Relaxed structures from a DFT study of La on Nb's site in Nb2O5 (C2/c)

They can include metastable forms and reference structures, such as a clean host or a free molecule. Learned potentials proposed many of the starting structures, and made any amorphous part.

A periodic cell (LaNb47O120, charge +2), relaxed in r2SCAN with forces of up to 0.24 eV/Å left:
168
Lattice="-12.7944 0 -0.0595 -3.5454 7.3394 -10.813 -3.5454 -7.3394 -10.813" pbc="T T T"
O -7.654 0.273 -20.181
O -10.326 -0.367 -19.6
O -12.819 0.306 -19.197
O -15.657 -0.289 -18.785
O -11.797 -2.087 -18.28
O -18.176 0.386 -18.282
Nb -12.805 1.32 -17.677
Nb -9.963 -1.159 -17.611
Nb -6.369 -1.123 -17.625
Nb -16.397 1.273 -17.648
O -14.591 2.003 -17.64
O -8.188 -0.464 -17.537
O -17.39 -2.075 -16.974
O -11.001 0.372 -16.969
O -17.39 2.834 -16.958
O -13.541 -0.259 -16.567
O -7.09 -2.718 -16.404
O -7.113 2.188 -16.402
O -9.993 -2.164 -16.06
O -16.357 0.29 -16.096
O -9.951 2.735 -16.074
O -12.508 -2.771 -15.573
O -12.48 2.067 -15.6
O -6.075 -0.362 -15.53
Nb -13.505 -1.179 -15.021
Nb -10.655 1.201 -14.954
O -8.877 -4.397 -14.854
Nb -10.652 -3.667 -14.91
Nb -7.066 -3.671 -14.879
O -15.27 -1.962 -14.932
Nb -17.061 -1.242 -14.932
O -8.878 0.454 -14.894
Nb -7.094 1.187 -14.884
O -15.287 2.895 -14.933
Nb -17.061 3.64 -14.91
Nb -13.503 3.604 -14.947
O -11.69 -0.355 -14.262
O -11.669 4.505 -14.284
O -5.241 -2.843 -14.181
O -5.282 2.101 -14.198
O -14.215 0.317 -13.795
O -14.194 5.142 -13.805
O -7.764 -2.168 -13.683
O -7.799 2.725 -13.709
O -14.446 -4.64 -13.631
O -10.677 -2.674 -13.376
O -17.058 -0.274 -13.388
O -10.654 2.144 -13.387
O -17.023 4.663 -13.391
O -16.716 -5.174 -13.33
O -13.196 -1.969 -12.962
O -13.173 2.789 -12.891
O -15.434 -5.365 -12.795
O -6.642 -4.598 -12.837
O -6.765 0.366 -12.83
O -6.766 5.282 -12.841
Nb -11.427 -6.12 -12.231
Nb -7.866 -6.091 -12.171
O -9.647 -5.336 -12.241
O -15.991 -2.867 -12.231
Nb -11.303 -1.084 -12.246
Nb -7.782 -1.145 -12.166
O -9.55 -0.375 -12.165
Nb -14.183 1.264 -12.234
Nb -4.963 1.282 -12.164
O -15.975 1.981 -12.201
Nb -11.339 3.664 -12.213
Nb -7.785 3.727 -12.186
O -9.576 4.438 -12.219
Nb -14.176 6.048 -12.209
Nb -5.045 -3.609 -12.124
Nb -14.158 -3.256 -12.114
Nb -4.952 6.168 -12.132
O -12.39 0.376 -11.578
O -12.365 5.196 -11.622
O -12.719 -4.639 -11.504
O -5.994 -2.101 -11.464
O -6.003 2.808 -11.511
O -14.877 -0.347 -11.074
O -14.937 4.51 -11.097
O -8.538 -2.687 -11.045
O -8.537 2.187 -11.021
O -8.53 7.084 -11.046
O -11.516 -2.213 -10.802
O -11.366 -7.045 -10.686
O -4.747 -4.708 -10.666
O -11.365 2.708 -10.654
O -4.968 0.29 -10.624
O -4.983 5.141 -10.636
O -13.802 6.807 -10.279
O -7.485 -5.189 -10.22
O -14.075 -2.942 -10.173
O -13.903 2.051 -10.159
O -7.486 -0.342 -10.136
O -7.507 4.541 -10.144
La -15.027 -5.96 -9.965
O -10.284 -4.449 -9.571
Nb -12.045 -3.768 -9.551
O -10.322 5.341 -9.562
Nb -5.716 -6.222 -9.478
Nb -8.486 -3.685 -9.517
O -3.929 -1.965 -9.46
O -10.321 0.442 -9.508
Nb -12.099 1.205 -9.483
Nb -8.552 1.207 -9.49
Nb -14.942 3.603 -9.512
Nb -5.714 3.623 -9.456
Nb -12.159 6.064 -9.496
Nb -8.576 6.062 -9.495
Nb -14.975 -1.171 -9.443
Nb -5.703 -1.192 -9.428
O -3.93 2.881 -9.436
O -13.116 -0.381 -8.872
O -13.035 -5.204 -8.821
O -6.73 -2.76 -8.825
O -6.741 2.088 -8.806
O -13.12 4.479 -8.843
O -9.284 -2.14 -8.396
O -2.975 -4.485 -8.291
O -2.893 0.324 -8.307
O -9.265 2.706 -8.301
O -2.829 5.156 -8.308
O -5.718 -5.124 -7.961
O -12.03 -2.72 -8.027
O -5.658 -0.252 -7.878
O -12.097 2.145 -7.931
O -5.707 4.621 -7.931
O -8.243 -4.481 -7.489
O -14.594 -2.06 -7.495
O -8.209 0.354 -7.443
O -14.626 2.789 -7.444
Nb -12.735 -1.281 -6.883
Nb -6.357 -3.639 -6.819
Nb -2.84 -3.613 -6.751
Nb -9.22 -1.232 -6.83
O -11.002 -0.455 -6.793
Nb -6.481 1.271 -6.753
O -4.676 2.044 -6.759
Nb -12.827 3.731 -6.802
Nb -9.266 3.737 -6.787
O -11.044 4.457 -6.818
O -4.631 -2.835 -6.705
Nb -2.94 1.322 -6.741
O -13.783 0.354 -6.188
O -7.433 -2.07 -6.128
O -7.472 2.816 -6.09
O -9.955 -2.751 -5.678
O -3.51 -0.239 -5.582
O -9.99 2.195 -5.581
O -12.783 -2.167 -5.293
O -6.426 0.295 -5.22
O -12.797 2.757 -5.246
O -8.939 -0.374 -4.773
O -2.504 -2.758 -4.668
O -2.499 2.091 -4.721
Nb -13.512 1.044 -4.391
O -5.319 -1.984 -4.057
Nb -7.111 -1.319 -4.106
O -11.747 0.473 -4.094
Nb -9.886 1.127 -4.116
Nb -3.542 -1.253 -4.039
O -1.712 -0.296 -3.364
O -8.275 2.175 -3.4
O -4.273 0.301 -2.914
O -7.186 -0.264 -2.581
O -9.698 0.351 -2.064
O -12.397 -0.45 -1.26
O -2.469 0.357 -0.698

A periodic cell (LaNb47O120, charge +4), relaxed in r2SCAN with forces of up to 0.13 eV/Å left:
168
Lattice="-12.7944 0 -0.0595 -3.5454 7.3394 -10.813 -3.5454 -7.3394 -10.813" pbc="T T T"
O -7.591 0.407 -20.21
O -10.307 -0.454 -19.603
O -12.782 0.293 -19.2
O -15.902 -0.224 -18.777
O -11.776 -2.123 -18.281
O -18.43 0.648 -18.073
O -6.668 1.648 -17.912
Nb -12.671 1.234 -17.658
Nb -9.948 -1.251 -17.599
O -8.171 -0.526 -17.558
Nb -16.215 1.368 -17.594
Nb -6.459 -1.405 -17.482
O -14.469 2.033 -17.543
O -17.354 -2.069 -16.98
O -10.941 0.345 -16.973
O -17.332 2.857 -16.887
O -13.484 -0.279 -16.559
O -7.002 2.042 -16.55
O -7.129 -2.838 -16.415
O -16.347 0.292 -16.096
O -9.871 2.737 -16.067
O -9.934 -2.21 -16.049
O -12.436 -2.798 -15.583
O -12.377 2.054 -15.576
O -6.074 -0.41 -15.53
O -15.199 -1.983 -14.999
Nb -16.967 -1.253 -14.96
Nb -13.428 -1.217 -15.009
O -8.873 -4.469 -14.864
Nb -10.668 -3.717 -14.886
O -8.791 0.46 -14.929
Nb -10.608 1.212 -14.918
O -15.189 2.859 -14.872
Nb -13.384 3.62 -14.947
Nb -7.089 -3.824 -14.798
Nb -16.91 3.626 -14.836
Nb -7.019 1.019 -14.66
O -11.607 -0.364 -14.266
O -11.62 4.506 -14.258
O -5.25 -2.81 -14.216
O -5.226 2.111 -14.206
O -7.78 -2.159 -13.754
O -14.139 0.288 -13.807
O -7.738 2.763 -13.847
O -14.154 5.116 -13.814
O -14.275 -4.675 -13.552
O -17.099 -5.157 -13.478
O -10.605 -2.71 -13.367
O -17.034 -0.238 -13.435
O -10.565 2.132 -13.359
O -16.972 4.669 -13.34
O -13.097 -2.037 -12.991
O -13.082 2.773 -12.874
O -6.774 -4.499 -12.818
O -6.752 0.349 -12.844
O -6.746 5.291 -12.82
O -15.94 -2.647 -12.468
Nb -4.811 -3.605 -12.315
Nb -14.145 -3.364 -12.27
Nb -11.23 -1.113 -12.25
Nb -14.093 1.247 -12.252
Nb -7.731 3.689 -12.252
O -9.638 -5.319 -12.153
O -9.48 -0.435 -12.157
Nb -4.856 1.28 -12.154
O -15.894 1.987 -12.194
Nb -11.288 3.675 -12.177
O -9.509 4.417 -12.203
Nb -14.171 6.018 -12.223
Nb -11.427 -6.127 -12.147
Nb -7.858 -5.98 -12.06
Nb -7.72 -1.328 -12.14
Nb -4.92 6.213 -12.119
O -12.33 0.354 -11.575
O -5.954 2.796 -11.555
O -12.318 5.195 -11.574
O -5.938 -2.119 -11.546
O -12.676 -4.684 -11.409
O -14.838 -0.342 -11.11
O -8.468 2.138 -11.092
O -14.902 4.486 -11.108
O -3.636 -4.69 -11.008
O -8.538 -2.76 -11.04
O -8.491 7.069 -11.029
O -11.45 -2.207 -10.769
O -11.363 -7.049 -10.593
O -4.919 0.265 -10.643
O -11.307 2.694 -10.639
O -4.975 5.176 -10.628
O -4.979 -4.482 -10.464
O -13.806 6.72 -10.277
O -7.488 -5.206 -10.153
O -14.046 -2.962 -10.208
O -7.438 -0.382 -10.151
O -13.851 2.033 -10.168
O -7.488 4.496 -10.166
La -14.816 -6.038 -9.918
O -10.299 -4.429 -9.491
Nb -12.051 -3.665 -9.507
O -3.863 -2.011 -9.495
Nb -5.643 -1.259 -9.469
Nb -14.902 -1.233 -9.53
O -10.264 0.421 -9.511
Nb -12.037 1.166 -9.488
Nb -8.478 1.17 -9.549
O -3.896 2.88 -9.472
Nb -14.898 3.555 -9.533
Nb -5.688 3.607 -9.489
O -10.323 5.337 -9.513
Nb -12.143 6.031 -9.469
Nb -8.542 6.004 -9.521
Nb -5.741 -6.292 -9.426
Nb -8.515 -3.674 -9.43
O -6.692 -2.799 -8.83
O -13.084 -0.397 -8.849
O -6.696 2.058 -8.843
O -13.086 4.451 -8.845
O -13.088 -5.08 -8.647
O -9.23 -2.127 -8.347
O -2.835 0.246 -8.312
O -9.216 2.679 -8.344
O -2.773 5.171 -8.314
O -12.006 -2.637 -7.996
O -5.725 -5.2 -7.911
O -5.637 -0.3 -7.925
O -12.053 2.113 -7.932
O -5.675 4.559 -7.932
O -8.181 -4.495 -7.458
O -14.568 -2.144 -7.522
O -8.167 0.35 -7.454
O -14.597 2.769 -7.468
O -4.472 -3.021 -6.865
Nb -6.336 -3.657 -6.814
Nb -12.686 -1.158 -6.806
Nb -9.143 -1.178 -6.778
Nb -2.837 1.237 -6.764
Nb -6.393 1.252 -6.776
O -4.601 1.97 -6.772
Nb -12.781 3.681 -6.815
Nb -9.226 3.661 -6.811
O -11.011 4.414 -6.839
O -10.948 -0.427 -6.728
Nb -2.688 -3.378 -6.375
O -13.791 0.345 -6.156
O -7.379 -2.09 -6.13
O -7.429 2.777 -6.114
O -9.9 -2.752 -5.665
O -3.499 -0.325 -5.588
O -9.964 2.193 -5.553
O -12.805 -2.181 -5.277
O -12.787 2.713 -5.267
O -6.37 0.275 -5.233
O -8.9 -0.337 -4.717
O -2.538 2.045 -4.729
O -2.549 -2.781 -4.615
Nb -13.465 1.12 -4.178
Nb -7.102 -1.25 -4.063
O -11.707 0.417 -4.057
O -5.305 -1.972 -4.048
Nb -9.926 1.199 -4.03
Nb -3.618 -1.062 -3.909
O -1.711 -0.357 -3.359
O -8.18 2.122 -3.356
O -4.301 0.402 -2.884
O -7.117 -0.269 -2.511
O -9.638 0.31 -1.994
O -12.355 -0.412 -1.286
O -2.429 0.419 -0.684

A periodic cell (LaNb47O120, charge -1, atomic moments summing to 0.8 μB), relaxed in r2SCAN:
168
Lattice="-12.7944 0 -0.0595 -3.5454 7.3394 -10.813 -3.5454 -7.3394 -10.813" pbc="T T T"
O -7.756 0.204 -20.199
O -10.368 -0.369 -19.579
O -12.854 0.267 -19.152
O -15.655 -0.292 -18.766
O -11.784 -2.103 -18.258
O -18.174 0.372 -18.211
Nb -9.962 -1.173 -17.6
Nb -6.374 -1.162 -17.594
Nb -16.387 1.28 -17.62
Nb -12.8 1.274 -17.631
O -14.576 1.983 -17.575
O -8.182 -0.473 -17.535
O -17.377 -2.087 -16.966
O -10.977 0.369 -16.952
O -17.378 2.834 -16.935
O -13.484 -0.28 -16.469
O -7.097 -2.727 -16.42
O -7.098 2.184 -16.389
O -9.982 -2.178 -16.061
O -16.346 0.282 -16.076
O -9.945 2.729 -16.046
O -12.484 -2.827 -15.564
O -12.463 2.07 -15.572
O -6.074 -0.366 -15.519
O -8.867 -4.431 -14.883
Nb -10.647 -3.706 -14.893
Nb -7.076 -3.693 -14.884
O -15.276 -1.99 -14.934
Nb -17.059 -1.251 -14.925
Nb -13.488 -1.266 -14.937
O -8.868 0.45 -14.891
Nb -10.656 1.179 -14.922
Nb -7.088 1.18 -14.87
O -15.271 2.896 -14.899
Nb -17.048 3.642 -14.888
Nb -13.482 3.615 -14.929
O -11.674 -0.36 -14.277
O -11.658 4.495 -14.266
O -5.299 -2.795 -14.206
O -5.275 2.095 -14.19
O -14.144 -4.486 -13.833
O -14.213 0.28 -13.761
O -14.174 5.146 -13.783
O -7.82 -2.157 -13.724
O -7.794 2.722 -13.703
O -17.1 -5.129 -13.43
O -10.634 -2.726 -13.356
O -17.048 -0.265 -13.39
O -10.641 2.135 -13.364
O -17.024 4.644 -13.361
O -13.141 -2.032 -12.944
O -13.164 2.782 -12.879
O -6.788 -4.515 -12.815
O -6.772 0.356 -12.828
O -6.767 5.271 -12.814
O -16.051 -2.759 -12.254
Nb -11.407 -6.063 -12.184
Nb -7.841 -6.057 -12.186
O -9.614 -5.333 -12.215
Nb -14.266 -3.461 -12.16
Nb -11.369 -1.165 -12.226
Nb -7.808 -1.179 -12.186
O -9.581 -0.437 -12.199
Nb -14.18 1.258 -12.225
Nb -4.966 1.264 -12.164
O -15.977 1.975 -12.197
Nb -11.335 3.669 -12.206
Nb -7.779 3.723 -12.175
O -9.565 4.431 -12.197
Nb -14.157 6.109 -12.216
Nb -4.986 -3.647 -12.144
Nb -4.957 6.184 -12.134
O -14.953 -5.195 -11.892
O -12.391 0.37 -11.563
O -12.348 5.195 -11.628
O -12.407 -4.528 -11.508
O -6.022 -2.122 -11.495
O -5.998 2.798 -11.503
O -14.915 4.528 -11.104
O -8.555 -2.7 -11.024
O -14.884 -0.317 -11.041
O -8.527 2.169 -11.018
O -8.534 7.071 -11.031
O -11.343 -7.057 -10.663
O -11.429 -2.146 -10.694
O -4.837 -4.685 -10.627
O -4.965 0.269 -10.632
O -11.357 2.704 -10.649
O -4.985 5.138 -10.644
O -13.773 6.773 -10.288
O -7.532 -5.218 -10.191
O -14.006 -2.927 -10.187
O -13.891 2.061 -10.159
O -7.488 -0.358 -10.139
O -7.501 4.528 -10.136
La -15.062 -6.053 -9.796
Nb -5.764 -6.196 -9.459
O -10.287 -4.432 -9.48
Nb -12.06 -3.723 -9.495
Nb -8.51 -3.686 -9.487
O -3.913 -1.974 -9.458
Nb -14.929 -1.235 -9.468
Nb -5.699 -1.247 -9.464
O -10.301 0.436 -9.493
Nb -12.083 1.185 -9.494
Nb -8.526 1.183 -9.489
Nb -14.913 3.619 -9.53
Nb -5.697 3.622 -9.462
O -10.313 5.311 -9.542
Nb -12.119 6.075 -9.491
Nb -8.565 6.064 -9.5
O -3.911 2.898 -9.446
O -13.112 -0.371 -8.86
O -13.011 -5.201 -8.772
O -6.718 -2.796 -8.817
O -6.717 2.079 -8.813
O -13.1 4.483 -8.848
O -2.993 -4.427 -8.261
O -9.252 -2.139 -8.348
O -2.856 0.289 -8.304
O -9.248 2.705 -8.321
O -2.808 5.176 -8.318
O -12.072 -2.668 -7.991
O -5.709 -5.148 -7.922
O -5.678 -0.277 -7.925
O -12.079 2.143 -7.947
O -5.693 4.62 -7.935
O -8.236 -4.523 -7.458
O -14.59 -2.047 -7.456
O -14.608 2.795 -7.464
O -8.2 0.359 -7.439
Nb -6.376 -3.641 -6.783
Nb -12.777 -1.183 -6.793
Nb -9.215 -1.196 -6.79
O -10.997 -0.441 -6.758
Nb -6.416 1.258 -6.762
O -4.622 1.99 -6.763
Nb -12.81 3.718 -6.812
Nb -9.239 3.707 -6.792
O -11.021 4.435 -6.807
Nb -2.84 -3.583 -6.709
O -4.642 -2.841 -6.674
Nb -2.843 1.272 -6.745
O -7.434 -2.089 -6.128
O -13.814 0.367 -6.146
O -7.434 2.797 -6.122
O -9.954 -2.746 -5.656
O -3.531 -0.281 -5.596
O -9.959 2.158 -5.62
O -12.774 -2.166 -5.257
O -12.793 2.728 -5.277
O -6.393 0.267 -5.235
O -8.916 -0.375 -4.747
O -2.533 2.088 -4.73
O -2.5 -2.777 -4.639
Nb -7.103 -1.29 -4.068
Nb -13.51 1.186 -4.125
Nb -9.912 1.159 -4.095
O -5.31 -1.991 -4.032
Nb -3.537 -1.243 -4.036
O -11.719 0.484 -4.035
O -1.721 -0.346 -3.364
O -8.135 2.085 -3.437
O -4.263 0.305 -2.919
O -7.119 -0.287 -2.551
O -9.62 0.353 -2.07
O -12.399 -0.459 -1.3
O -2.484 0.366 -0.706

A periodic cell (LaNb47O120, charge +1, atomic moments summing to 0.9 μB), relaxed in r2SCAN:
168
Lattice="-12.7944 0 -0.0595 -3.5454 7.3394 -10.813 -3.5454 -7.3394 -10.813" pbc="T T T"
O -7.65 0.262 -20.184
O -10.32 -0.377 -19.585
O -12.815 0.29 -19.169
O -15.652 -0.284 -18.779
O -11.787 -2.101 -18.262
O -18.172 0.395 -18.279
Nb -12.792 1.309 -17.653
Nb -9.958 -1.17 -17.594
Nb -6.366 -1.122 -17.622
Nb -16.387 1.283 -17.639
O -14.578 1.999 -17.617
O -8.186 -0.463 -17.533
O -17.389 -2.068 -16.975
O -10.987 0.366 -16.953
O -17.375 2.842 -16.94
O -13.519 -0.264 -16.526
O -7.103 -2.706 -16.412
O -7.099 2.194 -16.393
O -16.351 0.293 -16.093
O -9.937 2.725 -16.059
O -9.994 -2.173 -16.045
O -12.502 -2.792 -15.558
O -12.466 2.063 -15.582
O -6.068 -0.349 -15.531
Nb -13.504 -1.208 -14.988
O -8.89 -4.403 -14.859
Nb -10.665 -3.682 -14.891
Nb -7.093 -3.649 -14.877
O -15.274 -1.976 -14.933
Nb -17.062 -1.237 -14.928
O -8.866 0.455 -14.885
Nb -10.646 1.191 -14.935
Nb -7.084 1.194 -14.873
O -15.27 2.896 -14.911
Nb -17.043 3.645 -14.889
Nb -13.482 3.609 -14.936
O -11.656 4.5 -14.268
O -5.29 -2.791 -14.197
O -11.674 -0.362 -14.249
O -5.269 2.102 -14.186
O -14.206 0.304 -13.777
O -14.183 5.145 -13.798
O -7.813 -2.134 -13.713
O -7.789 2.725 -13.697
O -14.302 -4.619 -13.6
O -17.089 -5.137 -13.426
O -10.673 -2.697 -13.352
O -17.039 -0.266 -13.385
O -10.643 2.139 -13.37
O -17.008 4.657 -13.36
O -13.182 -1.971 -12.948
O -13.166 2.782 -12.876
O -6.777 -4.513 -12.792
O -6.753 0.362 -12.825
O -6.755 5.276 -12.81
O -14.871 -5.169 -12.513
Nb -11.423 -6.089 -12.203
Nb -7.856 -6.071 -12.172
O -9.647 -5.333 -12.22
Nb -5.014 -3.678 -12.153
O -15.979 -2.859 -12.225
Nb -7.752 -1.17 -12.164
Nb -11.291 -1.099 -12.23
Nb -14.165 1.253 -12.219
Nb -4.953 1.278 -12.157
O -15.96 1.968 -12.179
Nb -11.33 3.669 -12.205
Nb -7.774 3.729 -12.172
O -9.567 4.437 -12.201
Nb -14.174 6.06 -12.205
O -9.537 -0.4 -12.142
Nb -4.942 6.182 -12.127
Nb -14.149 -3.197 -11.966
O -12.369 0.38 -11.561
O -12.358 5.198 -11.617
O -12.62 -4.575 -11.473
O -5.989 -2.122 -11.489
O -5.992 2.804 -11.498
O -14.846 -0.373 -11.058
O -14.928 4.524 -11.092
O -8.532 -2.704 -11.041
O -8.522 2.182 -11.005
O -8.527 7.084 -11.025
O -11.498 -2.189 -10.756
O -11.356 -7.045 -10.676
O -4.742 -4.714 -10.652
O -4.949 0.272 -10.628
O -11.355 2.714 -10.644
O -4.978 5.157 -10.626
O -13.792 6.814 -10.282
O -7.479 -5.211 -10.196
O -14.036 -2.895 -10.071
O -7.47 -0.349 -10.127
O -13.896 2.053 -10.148
O -7.498 4.536 -10.129
La -15.018 -5.968 -9.921
O -10.318 5.336 -9.551
Nb -5.716 -6.226 -9.46
O -10.262 -4.44 -9.505
Nb -12.011 -3.71 -9.455
Nb -8.469 -3.692 -9.506
O -10.304 0.439 -9.487
Nb -12.075 1.209 -9.475
Nb -8.526 1.192 -9.48
Nb -14.93 3.606 -9.51
Nb -5.707 3.631 -9.45
Nb -12.145 6.069 -9.493
Nb -8.57 6.065 -9.489
O -3.902 -1.968 -9.43
Nb -5.682 -1.223 -9.444
Nb -14.977 -1.1 -9.374
O -3.921 2.896 -9.439
O -13.017 -5.181 -8.797
O -6.71 -2.781 -8.816
O -13.102 -0.353 -8.834
O -6.723 2.086 -8.795
O -13.111 4.487 -8.843
O -9.261 -2.141 -8.391
O -2.952 -4.459 -8.275
O -2.889 0.372 -8.291
O -9.254 2.695 -8.293
O -2.819 5.168 -8.31
O -12.037 -2.662 -7.962
O -5.698 -5.139 -7.948
O -5.657 -0.261 -7.902
O -12.079 2.16 -7.928
O -5.695 4.615 -7.916
O -8.223 -4.5 -7.47
O -14.588 -2.027 -7.448
O -8.195 0.346 -7.434
O -14.618 2.812 -7.443
Nb -6.35 -3.639 -6.799
Nb -12.77 -1.161 -6.779
Nb -9.212 -1.232 -6.823
Nb -6.444 1.258 -6.75
Nb -12.811 3.739 -6.797
Nb -9.249 3.718 -6.777
O -11.025 4.456 -6.805
Nb -2.821 -3.594 -6.728
O -4.623 -2.841 -6.692
O -10.979 -0.44 -6.741
Nb -2.877 1.341 -6.671
O -4.646 2.023 -6.732
O -7.415 -2.085 -6.121
O -13.815 0.388 -6.135
O -7.457 2.796 -6.087
O -9.939 -2.765 -5.674
O -3.531 -0.266 -5.588
O -9.985 2.186 -5.565
O -12.777 -2.15 -5.251
O -12.795 2.752 -5.256
O -6.405 0.271 -5.222
O -8.912 -0.413 -4.78
O -2.543 2.104 -4.717
O -2.497 -2.774 -4.646
Nb -7.069 -1.319 -4.077
Nb -9.872 1.07 -4.134
Nb -13.506 1.178 -4.146
O -5.294 -2 -4.015
Nb -3.51 -1.241 -4.034
O -11.721 0.498 -4.034
O -1.72 -0.341 -3.367
O -8.253 2.14 -3.405
O -4.263 0.308 -2.908
O -7.154 -0.257 -2.573
O -9.648 0.331 -2.075
O -12.384 -0.414 -1.28
O -2.467 0.369 -0.703

A periodic cell (LaNb47O120, charge +3, atomic moments summing to 0.9 μB), relaxed in r2SCAN with forces of up to 0.15 eV/Å left:
168
Lattice="-12.7944 0 -0.0595 -3.5454 7.3394 -10.813 -3.5454 -7.3394 -10.813" pbc="T T T"
O -10.264 -0.483 -19.592
O -12.74 0.265 -19.183
O -15.667 -0.262 -18.815
O -11.761 -2.111 -18.257
O -18.089 0.404 -18.277
O -8.142 -0.467 -17.693
Nb -6.317 -1.118 -17.635
Nb -16.261 1.333 -17.626
Nb -12.698 1.262 -17.647
O -14.473 1.999 -17.551
Nb -9.905 -1.255 -17.549
O -17.34 -2.064 -16.98
O -10.941 0.333 -16.977
O -17.339 2.809 -16.939
O -13.492 -0.301 -16.551
O -7.107 -2.697 -16.46
O -7.068 2.159 -16.434
O -9.91 2.724 -16.087
O -9.91 -2.182 -15.995
O -16.208 0.351 -16.022
O -12.455 -2.791 -15.554
O -6.024 -0.348 -15.559
O -12.424 2.046 -15.598
Nb -7.189 -3.702 -14.963
Nb -13.488 -1.206 -14.991
Nb -16.966 -1.107 -15.024
Nb -10.602 1.204 -14.956
Nb -13.468 3.588 -14.955
O -8.929 -4.458 -14.899
Nb -10.727 -3.72 -14.86
O -15.246 -2.005 -14.895
O -8.831 0.429 -14.935
Nb -7.066 1.196 -14.895
O -15.264 2.901 -14.927
Nb -17.045 3.641 -14.885
O -5.229 -2.8 -14.301
O -11.654 -0.363 -14.281
O -11.656 4.495 -14.278
O -5.247 2.074 -14.197
O -14.181 0.298 -13.795
O -14.175 5.114 -13.811
O -7.729 -2.174 -13.716
O -7.776 2.707 -13.72
O -14.257 -4.633 -13.607
O -17.046 -0.339 -13.37
O -10.607 2.13 -13.388
O -17.075 -5.199 -13.323
O -10.645 -2.703 -13.35
O -17.044 4.628 -13.346
O -13.153 -1.996 -12.951
O -13.145 2.771 -12.897
O -6.77 -4.517 -12.826
O -6.736 0.35 -12.836
O -6.775 5.262 -12.812
Nb -5.018 -3.441 -12.537
Nb -11.273 -1.04 -12.302
Nb -11.407 -6.152 -12.179
Nb -7.855 -6.077 -12.226
O -9.655 -5.358 -12.178
Nb -14.089 -3.42 -12.248
Nb -7.752 -1.166 -12.182
O -9.51 -0.368 -12.218
Nb -14.172 1.258 -12.234
Nb -4.956 1.267 -12.165
O -15.963 1.957 -12.235
Nb -11.336 3.658 -12.209
Nb -7.787 3.694 -12.179
O -9.559 4.42 -12.202
Nb -14.214 6.015 -12.22
O -16.001 -3.085 -12.076
Nb -4.994 6.157 -12.132
O -12.365 0.377 -11.585
O -12.351 5.181 -11.607
O -5.947 -2.117 -11.495
O -5.969 2.801 -11.502
O -12.693 -4.674 -11.41
O -14.869 -0.348 -11.085
O -14.945 4.446 -11.13
O -8.511 -2.667 -11.03
O -8.505 2.158 -11.009
O -8.513 7.074 -10.994
O -3.904 -5.491 -10.752
O -11.389 -2.125 -10.793
O -11.349 2.696 -10.655
O -11.448 -7.063 -10.609
O -4.945 -4.64 -10.62
O -4.939 0.278 -10.62
O -4.984 5.206 -10.582
O -13.956 -2.919 -10.164
O -13.884 2.038 -10.163
O -13.86 6.619 -10.232
O -7.574 -5.179 -10.147
O -7.46 -0.363 -10.143
O -7.492 4.506 -10.133
O -4.087 -6.549 -9.88
La -14.423 -5.972 -9.82
O -10.325 5.253 -9.551
O -10.269 -4.362 -9.518
Nb -11.985 -3.496 -9.493
Nb -14.913 -1.234 -9.491
O -10.296 0.428 -9.505
Nb -12.078 1.195 -9.473
Nb -8.521 1.169 -9.479
Nb -14.928 3.584 -9.517
Nb -5.703 3.6 -9.45
Nb -12.141 5.979 -9.477
Nb -8.597 5.994 -9.503
Nb -6.14 -6.177 -9.409
Nb -8.56 -3.503 -9.409
O -3.888 -1.988 -9.434
Nb -5.651 -1.212 -9.441
O -3.916 2.873 -9.438
O -13.108 -0.367 -8.859
O -6.672 -2.795 -8.812
O -6.714 2.07 -8.795
O -13.094 4.422 -8.824
O -12.814 -5.039 -8.632
O -2.891 -4.543 -8.349
O -9.234 -2.052 -8.314
O -2.845 0.278 -8.3
O -9.249 2.694 -8.306
O -2.781 5.195 -8.345
O -11.94 -2.557 -7.955
O -5.707 -5.203 -7.946
O -5.668 -0.27 -7.89
O -12.07 2.119 -7.91
O -5.685 4.558 -7.893
O -8.176 -4.504 -7.477
O -14.542 -2.094 -7.472
O -8.203 0.376 -7.405
O -14.616 2.789 -7.447
Nb -2.793 -3.666 -6.801
Nb -6.37 -3.557 -6.777
Nb -12.821 -1.142 -6.755
Nb -12.813 3.685 -6.774
Nb -9.245 3.697 -6.783
O -11.03 4.424 -6.796
O -4.589 -2.898 -6.738
Nb -9.267 -1.098 -6.691
O -11.017 -0.378 -6.721
Nb -6.418 1.27 -6.727
Nb -2.862 1.266 -6.749
O -4.629 2.006 -6.733
O -7.406 -2.06 -6.096
O -13.846 0.385 -6.118
O -7.451 2.804 -6.087
O -9.922 -2.737 -5.666
O -3.547 -0.29 -5.595
O -9.973 2.198 -5.537
O -12.789 -2.149 -5.244
O -6.417 0.288 -5.19
O -12.821 2.731 -5.217
O -2.503 -2.809 -4.679
O -8.944 -0.346 -4.709
O -2.556 2.105 -4.7
Nb -7.107 -1.29 -4.058
Nb -3.529 -1.293 -4.07
O -11.774 0.458 -4.06
Nb -13.553 1.185 -4.084
O -5.334 -1.995 -4.041
Nb -9.995 1.186 -4.023
O -1.775 -0.351 -3.37
O -8.204 2.103 -3.339
O -4.318 0.287 -2.925
O -7.172 -0.305 -2.487
O -9.716 0.332 -1.977
O -12.426 -0.484 -1.35
O -2.509 0.397 -0.685
